First-principles data

ordered Sc0.75Al0.25N [I4/mmm] (+1% biaxial strain parallel to (001)) was studied in PET-MAD-S 1.6 (machine-learned potential) (remark: without LO-TO splitting), where its highest zone-center phonon equals 624 cm⁻¹.
ordered Ta0.25Nb0.75N [R-3m] was studied in PBEsol, where its density of states within about 0.2 eV of the Fermi level equals 0.440 states/eV per atom.
Pd1 Pt1 S2 Se2 [P21/c] (+1.6% biaxial strain parallel to (001)) was studied in PBE (remark: doubtful: it relaxed to a cell whose proportions differ from the given one's by over 8%), where its hole mass (harmonic mean over directions) equals 1.251 m_e, its energy relative to the unstrained cell equals 3.398 meV/atom and its mean in-plane stress, positive in tension equals 1.379 GPa.
Ag1 Cr1 F6 Rb2 [Fm-3m] (under uniaxial strain of -3% in the [110] direction, other dimensions fixed) was studied in PBE, where its mean distance to the nearest neighbour equals 2.195 Å, its shortest distance from F to its first shell of neighbours equals 1.932 Å and its longest distance from F to its first shell of neighbours equals 1.937 Å.
Bi1 Ga1 Sn1 Te4 [R3m] was studied in rev-vdW-DF2, where its formation energy equals -0.21 eV per atom.
Within LDA, ordered GeS0.5Se1.5 [P3m1] is found to have a volume of 21.2 Å³ per atom.
Within PBE+D3, Al4Sb3P [P-43m] (+2% uniaxial strain along [111]) is found to have a hole mass (harmonic mean over directions) of 0.194 m_e, an energy relative to the unstrained cell of 3.159 meV/atom and a uniaxial stress, positive in tension of 2.031 GPa.
Within PBEsol, ordered In0.5Al0.5N [R3m] is found to have a lowest optical phonon at the zone centre (negative if imaginary) of 138.6 cm⁻¹.
Ga4 N3 Sb1 [P3m1] was studied in PBEsol, where its formation energy equals -0.34 eV per atom.
Within r2SCAN, Ba3 Fe1 O9 V2 [P63/mmc] is found to have a magnetic moment of 0.27 μB per atom.
Ta5NbC3 [Cm] was studied in PBEsol, where its formation energy equals -0.65 eV per atom.
Hf1 N7 V2 Zr4 [Cm] (+1% biaxial strain parallel to (001)) was studied in PBEsol, where its lattice constant a equals 10.47 Å, its lattice constant b equals 3.160 Å, its lattice constant c equals 9.365 Å, its density equals 8.014 g/cm³, its mean distance to the nearest neighbour equals 2.150 Å and its shortest distance from Hf to its first shell of neighbours equals 2.161 Å.
Sr3WO6 [R-3] was studied in r2SCAN, where its volume equals 16.1 Å³ per atom.
Within PBE, NaCl-type praseodymium phosphide is found to have a magnetic moment of 0.99 μB per atom.
Cd1 Pb3 Te4 [R-3m] was studied in GFN1-xTB (tight binding), where its shear modulus (Hill average) equals 27.41 GPa, its Young's modulus (Hill average) equals 73.50 GPa, its elastic constant C11 equals 115.8 GPa, its elastic constant C12 equals 49.06 GPa, its elastic constant C13 equals 67.14 GPa and its elastic constant C33 equals 93.83 GPa.
Within PBE, Pt2Mo-type VNi2 [Immm] (at 3 gigapascals) is found to have a volume of 11.3 Å³ per atom. Measurements on VNi2 (Immm) at ambient pressure find a volume of 11.57 Å³/atom (diffraction).
ordered Ta0.5Nb0.5C [P-6m2] (+1.2% biaxial strain parallel to (10-10)) was studied in PET-OMAD-S (machine-learned potential), where its volume equals 11.4 Å³ per atom.
Na3P [Fm-3m] was studied in PET-OMat-S (machine-learned potential), where its lowest optical phonon at the zone centre (negative if imaginary) equals 98.07 cm⁻¹.
B1 N2 Sc1 [Pmmn] was studied in rev-vdW-DF2, where its volume equals 9.6 Å³ per atom.
Within r2SCAN, Cd1 Ge4 O10 Zn1 [Amm2] (ε_biax = -2.4% in the (001) plane, all other strains zero) (remark: doubtful) is found to have a hole mass (harmonic mean over directions) of 1.262 m_e.
Within r²SCAN+D3(BJ)-ATM, In4SbN3 [P-43m] is found to have a formation energy of 0.20 eV per atom.
Within r2SCAN, Al7 Mo1 Rh3 W1 [P312] is found to have a calculated band gap of 0.00 eV.
Within PBEsol, Co2 Cu1 Ni2 [R-3m] is found to have a lattice constant a of 2.453 Å, a lattice constant c of 30.43 Å, a density of 9.388 g/cm³, a mean distance to the nearest neighbour of 2.433 Å, a shortest distance from Ni to its first shell of neighbours of 2.428 Å and a longest distance from Ni to its first shell of neighbours of 2.475 Å.
PbBi2TiO6 [R3] (+2% biaxial strain in the (0001) plane) was studied in PBEsol, where its energy relative to the unstrained cell equals 6.929 meV/atom and its mean in-plane stress, positive in tension equals 3.923 GPa.